[HSE] indium tin selenide In4SnSe4 (Pa-3, #205): calculated E_gap = 1.72 eV [experimental value: band gap = 1.6 eV (powder, diffuse reflectance UV-visible spectroscopy)]
[HSE] C8H9N3O (P-1): calculated E_gap = 2.99 eV
[HSE] lanthanum tin oxide La2SnO5 (Pnma, #62): calculated E_gap = 4.43 eV
[r²SCAN] Y6Pd5Sn intermetallic (Cmmm, #65): calculated E_gap = 0.00 eV
[r2SCAN+rVV10] C14H8CuN6O2 (P-1, #2): calculated E_gap = 1.12 eV
[r²SCAN] MnAgAu2 intermetallic (Fm-3m, #225): calculated E_gap = 0.00 eV
[HSE] LiCuPdCl6 (P42nm): calculated E_gap = 1.51 eV
[r2SCAN+U] lead actinium nickel oxide PbAc2NiO6 (C2/m, #12): calculated E_gap = 1.54 eV